DFT results

[MACE-MPA-0 (machine-learned potential)] Hg3ZnSe2TeS [Pm], +1% biaxial strain in the (001) plane: E_strained − E_unstrained = 1.199 meV atom⁻¹, avg. in-plane stress (+ = tension) = 0.639 GPa
[DFT (PBEsol)] Ba2GaFeO4F2 [I4/mmm], on the lattice of Ba2ScGaO4F2: highest spin magnetic moment among all atomic sites = 3.685 μ_B
[DFT (PBE)] Mn2Fe3 [C2/m, #12]: ΔH_f = 0.08 eV atom⁻¹
[PBE+U] K3Mn2CoF9 [P-1]: unit-cell parameter a = 5.999 angstrom, cell parameter along the b axis = 6.009 angstrom, c lattice constant = 14.76 angstrom
[revTPSS] Hf2Au [I4/mmm, #139], uniaxial [100] strain of -2.25%: computed band gap = 0.00 eV
[SevenNet-l3i5 (machine-learned potential)] Pb2HfTiO6 [P4/mmm]: lowest Γ-point phonon frequency excluding acoustic modes (imaginary reported as negative) = -232.9 cm-1
[DFT (PBE)] CoMo3 [Immm, #71], constrained to the WMo3 lattice: N(E) within ~0.2 eV of E_F = 1.010 states/eV per atom, Fermi velocity averaged over the Fermi surface = 3.744 10⁵ m/s, spin polarization P close to the Fermi level = -5.70 %, highest spin magnetic moment among all atomic sites = 1.489 μ_B
[r2SCAN meta-GGA] rock salt CsCl, at a pressure of 2 GPa: volume per atom = 38.7 Å³ per atom [lab value: CsCl (Fm-3m) at ambient pressure: volume 43.24 Å³/atom (diffraction)]
[DFT-LDA] Cu2In2SSe3 [C2, #5], biaxially strained by +4.5% in the (100) plane, cell otherwise fixed: avg. in-plane stress (+ = tension) = 5.625 GPa
[PET-OMat-S (machine-learned potential)] NbW3 [Pm-3m, #221]: ΔH_f = 0.48 eV atom⁻¹
[PBE+D3] GaTe, two-dimensional (2D) nanosheet: E_vac − E_VBM = 5.29 eV
[DFT (PBEsol)] ScAuSi [P-6m2, #187], -0.5% isotropic strain within the (0001) plane (remark: doubtful: the average over energy may be far from the value at the Fermi level itself, and can even change the other way): N(E) within ~0.2 eV of E_F = 0.377 states/eV per atom
[PET-OMAD-S (machine-learned potential)] Ti2SiGe [P2/m, #10]: volume per atom = 14.8 Å³ per atom
[HSE06 hybrid DFT] CaMgCl4 [P2/m, #10]: computed band gap = 6.36 eV
[AM05] Cd5S2SeTe2 [I-4m2]: volume per atom = 29.5 Å³ per atom
[r2SCAN meta-GGA] SnTe [P63/mmc, #194], starting from the NiAs-type structure: volume per atom = 33.0 Å³ per atom [lab value: SnTe (Fm-3m): volume 31.11 Å³/atom (diffraction)]
[GW (G0W0 from PBE)] NiAs-type MgTe: computed band gap = 1.58 eV [lab value: MgTe (zincblende, F-43m): band gap 3.4 eV (direct, low temperature)]
[DFT (PBEsol)] ScInSi2O7 [C2], at 6 GPa: m_h* (harmonic average over directions) = 2.123 m0
[SevenNet-l3i5 (machine-learned potential)] CdZnW2O8 [P2, #3]: bulk modulus B_0 = 114 GPa
[DFT (PBE)] HfCrN2 [P-6, #174], constrained to the HfMoN2 lattice (remark: doubtful): average nearest-neighbour interatomic distance = 2.023 angstrom, average distance from the Cr site to the atoms in its nearest-neighbour shell = 2.066 angstrom
[PET-MAD-S 1.6 (machine-learned potential)] GeSi3 [Pmc21, #26], +6.75% shear, axes [001] and [100] (remark: without LO-TO splitting): ω_max(Γ) = 489 cm-1 [lab value: Si0.75Ge0.25 (diamond-type random alloy, Fd-3m): highest zone-centre phonon 502 cm⁻¹ (film, 300 K, Raman scattering)]
[DFT (PBEsol)] Li2InBiS4 [C2/m, #12]: volume per atom = 19.5 Å³ per atom
[PBE+D3] trigonal Te, at a pressure of 1.5 GPa: volume per atom = 31.7 Å³ per atom [lab value: Te (P3121) at ambient pressure: volume 34.00 Å³/atom (diffraction)]
[DFT (PBE)] InGaAlP3 [P3m1, #156], uniaxial [1-100] strain of -0.75%: lowest Γ-point phonon frequency excluding acoustic modes (imaginary reported as negative) = 59.65 cm-1